First-principles data

According to GGA-PBEsol, Co7Cu intermetallic [#44] has a volume of 10 Å³ per atom.
At the PET-OMat-S (machine-learned potential) level, orthorhombic Ca2Sn shows a volume of 32 Å³ per atom.
According to BLYP+D3(BJ), B2Br3I3 [Pm] has a volume of 31 Å³ per atom.
At the r²SCAN level, CrB-type MoB shows a volume of 10 Å³ per atom. Experimentally, MoB (I41/amd) has a volume of 10.23 Å³/atom (diffraction).
According to GGA-PBEsol, the hafnium zirconium tin arsenide HfZr3Sn2As2 [#156] has a volume of 22 Å³ per atom.
At the GGA-PBEsol level, Pb3Mg2Se2Te3 [R3m] shows a volume of 28 Å³ per atom.
According to r²SCAN, the scandium chromium aluminum oxide ScCr2AlO6 [#146] (uniaxially strained by -0.8% along [0001]) has a volume of 10 Å³ per atom.
According to GGA-PBEsol, the europium gold zinc germanide EuAuZn2Ge [#107] has a volume of 19 Å³ per atom.
At the GGA-PBEsol level, the magnesium mercury zinc sulfide Mg2Hg3Zn2S7 [#160] shows a volume of 23 Å³ per atom.
At the GGA-PBEsol level, the aluminum selenide Al2Se3 [#33] (uniaxially strained by -1.6% along [100]) shows a volume of 21 Å³ per atom. In the lab, unstrained Al2Se3 (Cc) shows a volume of 24.63 Å³/atom (diffraction).
At the DFT-LDA level, Li4HF3 [#221] shows a volume of 8 Å³ per atom.
At the SCAN+rVV10 level, In2ZrCl6 [P-3m1] shows a volume of 27 Å³ per atom.
According to GGA-PBEsol, the strontium copper gold arsenide Sr4CuAuAs2 [#107] has a volume of 27 Å³ per atom.
According to r²SCAN, Ta5Rh [Cmmm] (+2% uniaxial strain along [100]) has a volume of 17 Å³ per atom.
According to HSE, Mg5Ir6Al intermetallic [#71] has a volume of 14 Å³ per atom.
According to rVV10, C20H14N4 [#2] (remark: doubtful: the cell isn't fully relaxed) has a volume of 10 Å³ per atom. In experiments on it, the volume is 10.10 Å³/atom (150 K, diffraction).
According to GGA-PBEsol, Na6CdSn2 intermetallic [#12] ((100) plane strained biaxially by -3%) has a volume of 27 Å³ per atom.
According to GGA-PBEsol, PdNiSn2 [P21/m] (at 6 GPa) has a volume of 17 Å³ per atom.
At the SevenNet-l3i5 (machine-learned potential) level, Zr3VSi4C8 [#1] shows a volume of 13 Å³ per atom.
At the HISS level, Ti5Al2C3 [R-3m] shows a volume of 13 Å³ per atom.
According to PET-MAD-S 1.6 (machine-learned potential), the vanadium molybdenum niobium oxide VMo2NbO8 [#10] has a volume of 11 Å³ per atom.
At the HSE06+D3(BJ) level, the hafnium niobium sulfide HfNbS4 [#10] shows a volume of 19 Å³ per atom.
At the MACE-MPA-0 (machine-learned potential) level, Rh4Ni2Pd3 [Immm] shows a volume of 14 Å³ per atom.
According to r²SCAN, the strontium cobalt zinc oxide Sr3CoZnO6 [#167] (ferromagnetic (0001) planes stacked antiferromagnetically) has a volume of 13 Å³ per atom. In the lab, Sr3CoZnO6 (R-3c) shows a volume of 13.04 Å³/atom (295 K, diffraction).